DFT results

Within hybrid DFT (HSE06), orthorhombic Ag<sub>2</sub>HgSnS<sub>2</sub>Te<sub>2</sub> (space group Fmm2) is found to have an E<sub>f</sub> of -0.25 eV per atom. Within r²SCAN+D4, beta-NaFeO2-type MgSiN<sub>2</sub> ((001) plane strained biaxially by +1.6%, remaining dimensions unchanged) is found to have a computed minimum direct band gap of 5.007 eV. Measurements on MgSiN2 (Pna21) find a smallest direct gap of 6.35 eV (film, optical transmittance). Within PET-OMat-S (machine-learned potential), GeSiC (space group P-3m1) (remark: without LO-TO splitting) is found to have a highest optical phonon frequency at Γ of 890 1/cm. orthorhombic WN (space group Pnma) was studied in MS-PBEl, where its near-Fermi-level density of states (DOS, window half-width ≈ 0.2 eV) equals 0.405 states/eV per atom. Within rev-vdW-DF2, L12 FePd<sub>3</sub> (space group Pm-3m) is found to have a near-Fermi-level density of states (DOS, window half-width ≈ 0.2 eV) of 1.027 states/eV per atom, an average electron speed at the Fermi level of 2.756 10⁵ m/s, a spin polarization around the Fermi energy of -54.41 % and a highest spin moment of any atom of 3.235 μB. Measurements on FePd3 (Pm-3m) find an ordered moment of 2.72 μB (Cu3Au type, for Fe, ordered state). Within hybrid DFT (HSE06), hexagonal FeGa (space group P6/mmm) is found to have an E<sub>f</sub> of -0.09 eV per atom. rhombohedral Sn<sub>3</sub>Si<sub>4</sub>C<sub>3</sub> (space group R3m) (+3% (0001) biaxial strain) was studied in HISS, where its computed bandgap energy equals 0.00 eV. SrNi4O8 (space group R-3m) was studied in DFT (r2SCAN), where its cell parameter a equals 5.663 Å, its length of lattice vector c equals 17.86 Å, its mass density equals 4.524 g/cm^3 and its mean nearest-neighbour distance equals 1.932 Å. Within SevenNet-0+D3(BJ) (machine-learned potential), orthorhombic RbTaO<sub>3</sub> (space group Cmmm) is found to have a bulk modulus B of 140 GPa. rhombohedral GaAl<sub>5</sub>N<sub>5</sub>As (space group R3) was studied in PET-OMAD-S (machine-learned potential), where its second-order elastic constant C<sub>44</sub> equals 74.02 GPa, its Voigt-Reuss-Hill Poisson ratio ν<sub>VRH</sub> equals 0.270, its empirically estimated Vickers hardness equals 12.81 GPa, its polycrystalline longitudinal sound velocity equals 8.247 km s⁻¹, its S-wave velocity of the polycrystalline material equals 4.630 km s⁻¹ and its Debye characteristic temperature from elastic data equals 665.9 K. orthorhombic Bi<sub>2</sub>Se<sub>2</sub>Te (space group Immm) was studied in DFT-PBEsol, where its Voigt–Reuss–Hill shear modulus equals 13.47 GPa, its isotropic Young's modulus in the Voigt–Reuss–Hill (VRH) scheme equals 33.99 GPa, its Voigt-Reuss-Hill Poisson ratio ν<sub>VRH</sub> equals 0.261, its polycrystalline longitudinal sound velocity equals 2.440 km s⁻¹ and its S-wave velocity of the polycrystalline material equals 1.387 km s⁻¹. Within GFN1-xTB (tight binding), tetragonal Ge<sub>3</sub>C (space group P-4m2) is found to have an average volume per atom of 18.3 Å³ per atom. 4H-SnS<sub>2</sub> (under +5.4% shear between [0001] and [1-100]) was studied in HSE06+D3, where its computed bandgap energy equals 2.32 eV. In the lab, unstrained SnS2 (4-layer polytype, P63mc) shows a band gap of 2.22 eV (optical absorption). Within OFR2, orthorhombic Ta<sub>3</sub>Mo (space group Cmcm) is found to have a near-Fermi-level density of states (DOS, window half-width ≈ 0.2 eV) of 1.032 states/eV per atom. monoclinic Sr<sub>2</sub>As<sub>2</sub>O<sub>2</sub>Te<sub>2</sub>Se (space group C2/m) was studied in DFT (r2SCAN) (remark: doubtful), where its average ε<sub>∞</sub> equals 13.92 and its zero-frequency electronic refractive index (directional average) equals 3.731. tetragonal Na<sub>2</sub>HgSiS<sub>4</sub> (space group I-42m) (-4.5% [110] uniaxial strain) was studied in optPBE-vdW, where its lowest optical phonon frequency at Γ (imaginary shown as negative) equals 32.90 1/cm. rhombohedral MoGeO<sub>2</sub> (space group R-3m) (-2% [11-20] uniaxial strain) was studied in SevenNet-0 (machine-learned potential), where its average volume per atom equals 13.7 Å³ per atom. Within MACE-MPA-0 (machine-learned potential), Fe3PtNi2 (space group Cmmm) is found to have an average volume per atom of 12.3 Å³ per atom. Within hybrid DFT (HSE06), rhombohedral PtNi (space group R-3m) is found to have a lowest optical phonon frequency at Γ (imaginary shown as negative) of 135.0 1/cm. hexagonal MgTiAu<sub>2</sub> (space group P6<sub>3</sub>/mmc) (cell parameters taken from MgScAu<sub>2</sub>) was studied in PBEsol+SOC, where its near-Fermi-level density of states (DOS, window half-width ≈ 0.2 eV) equals 0.742 states/eV per atom. Within hybrid DFT (HSE06), orthorhombic YAgSSe (space group Cmm2) is found to have a computed bandgap energy of 1.85 eV. Within r²SCAN+rVV10, tetragonal InGaTe<sub>2</sub> (space group P4/mmm) is found to have a near-Fermi-level density of states (DOS, window half-width ≈ 0.2 eV) of 0.427 states/eV per atom and an average electron speed at the Fermi level of 8.301 10⁵ m/s. Within MS2, Ag2LiGaF6 (space group Fm-3m) is found to have a directionally averaged hole effective mass (harmonic mean) of 2.701 m0. Within PET-OMAD-S (machine-learned potential), Ga2AlBAs4 (space group P-42m) is found to have a second-order elastic constant C<sub>44</sub> of 51.78 GPa, a Voigt-Reuss-Hill Poisson ratio ν<sub>VRH</sub> of 0.266, an empirically estimated Vickers hardness of 6.300 GPa, a polycrystalline longitudinal sound velocity of 5.171 km s⁻¹, a S-wave velocity of the polycrystalline material of 2.920 km s⁻¹ and a Debye characteristic temperature from elastic data of 354.9 K. Within DFT (r2SCAN), orthorhombic Zr<sub>2</sub>Ni<sub>2</sub>Ga (space group Cmmm) is found to have an average volume per atom of 16.3 Å³ per atom. Within HSE03, trigonal YScAu<sub>2</sub>Ga<sub>2</sub> (space group P-3m1) (cell parameters taken from YScCu<sub>2</sub>Ga<sub>2</sub>) is found to have a near-Fermi-level density of states (DOS, window half-width ≈ 0.2 eV) of 0.286 states/eV per atom. orthorhombic PdPt<sub>5</sub>Ag<sub>2</sub> (space group Immm) (-1.6% [001] uniaxial strain) was studied in WC, where its computed bandgap energy equals 0.00 eV. Within WC, trigonal KNaHfF<sub>6</sub> (space group P312) is found to have an average volume per atom of 18.1 Å³ per atom. Within vdW-DF2, rhombohedral MgGeN<sub>2</sub> (space group R-3m) is found to have an effective mass of electrons of 0.19 m0. Within DFT-PBEsol, tetragonal zircon BiVO4 (space group I41/amd) (-0.8% uniaxial strain along [100]) is found to have an average volume per atom of 14.2 Å³ per atom. As measured, unstrained BiVO4 (I41/amd) has a volume of 14.63 Å³/atom (diffraction). Within SevenNet-0 (machine-learned potential), orthorhombic InGa<sub>3</sub>P<sub>2</sub>Sb<sub>2</sub> (space group Amm2) (cell parameters taken from InGa<sub>3</sub>P<sub>2</sub>As<sub>2</sub>) (remark: without LO-TO splitting) is found to have a highest optical phonon frequency at Γ of 351 1/cm. trigonal SnGe (space group P3m1) (at 4.5 gigapascals) was studied in DFT-PBEsol, where its lowest optical phonon frequency at Γ (imaginary shown as negative) equals 26.99 1/cm.